Formula  Symmetry  Method  Volume [Å³ per atom]  experimental value
lithia  P42/mnm  N12  9.3  Li2O (Fm-3m): volume 8.26 Å³/atom (diffraction)